First-principles data

Formula & Space group & System & Theory & Remark & Result & experiment \\
\hline
ordered Mg₀.₅Zn₁.₅Ni & #191 & - & PBEsol & - & cell volume per atom 14.0 Å3/atom & - \\
zinc-blende BeSe & #216 & biaxially strained by +2.4% in the (111) plane & HSE06 & without LO-TO splitting & highest optical phonon frequency at Γ 504 cm-1 & BeSe (F-43m): highest zone-centre phonon 501 cm⁻¹ (film, Raman scattering) \\
CuMoF6 & R-3 & - & PBEsol & - & electronic density of states near the Fermi level (within about 0.2 eV) 0.757 states/eV per atom; spin polarization ratio near the Fermi energy 100 %; maximum atom-resolved spin moment 0.808 μ_B & - \\
Pt₂AgAu₅ & #139 & uniaxial strain ε = -2% along [110] & r²SCAN+rVV10 & - & electronic density of states near the Fermi level (within about 0.2 eV) 0.384 states/eV per atom & - \\
ZnRh2Pt & I4/mmm & - & OFR2 & - & calculated bandgap 0.00 eV & - \\
BaAs₂Bi & #12 & - & PBEsol & - & cell volume per atom 30.0 Å3/atom & - \\
BeCd₃SeTe₃ & #8 & at the lattice parameters of BeZn₃SeTe₃ & vdW-DF3-opt1 & - & calculated lowest direct band-gap energy E_dir 0.847 eV & - \\
Hf₃SnO₈ & #12 & - & r2SCAN & - & cell volume per atom 12.5 Å3/atom & - \\
Ba₂Sr₂AsSe₂I & #10 & - & r2SCAN & - & calculated bandgap 0.78 eV & - \\
ordered Sn₀.₂₅Ge₀.₅Si₀.₂₅S₂ & #81 & - & r2SCAN & doubtful & directional harmonic mean hole mass ⟨1/m_h*⟩⁻¹ 1.516 m0 & - \\
LaLuSi2O7 & C2 & on the lattice of YLuSi2O7 & r2SCAN & - & min. optical phonon freq. at Γ (imag. as negative) 46.65 cm-1; average ε_∞ 3.211; zero-frequency electronic refractive index (directional average) 1.792 & - \\
TiWSi₂C₄ & #156 & - & HSE06 & - & E_form 0.04 eV/atom & - \\